Cs2F6Si (space group Fm-3m) by CHGNet 0.3.0 (machine-learned potential) => atomic volume 20.4 Å³/atom [lab value: volume 19.52 Å³/atom (diffraction)]
CrF3O3V2 (space group P21) by PBE+U => atomic volume 11.5 Å³/atom